[r2SCAN] La2BiO2 [I4/mmm]: lattice parameter a = 4.078 Å, cell parameter along the c axis = 14.25 Å, density ρ = 7.273 g cm⁻³, average nearest-neighbor distance ⟨d_NN⟩ = 2.642 Å, minimum distance from O to its nearest neighbors = 2.373 Å, d_max from O to its first coordination shell = 2.373 Å; vs experiment: a = 4.084 Å (powder)
[r2SCAN] HfTe [I4₁md]: lattice parameter a = 3.789 Å, cell parameter along the c axis = 13.10 Å, density ρ = 10.81 g cm⁻³, average nearest-neighbor distance ⟨d_NN⟩ = 2.891 Å
[r2SCAN] NaRuF₆ [R3̄], -0.5% (0001) biaxial strain: lattice parameter a = 5.205 Å, cell parameter along the c axis = 14.78 Å, density ρ = 3.420 g cm⁻³, average nearest-neighbor distance ⟨d_NN⟩ = 1.919 Å, minimum distance from Ru to its nearest neighbors = 1.867 Å, d_max from Ru to its first coordination shell = 1.867 Å; vs experiment: unstrained NaRuF6 (R-3): a = 5.31, c = 14.77 Å (powder XRD)
[r2SCAN] RuPdAs [F4̄3m]: lattice parameter a = 5.746 Å, density ρ = 9.890 g cm⁻³, average nearest-neighbor distance ⟨d_NN⟩ = 2.488 Å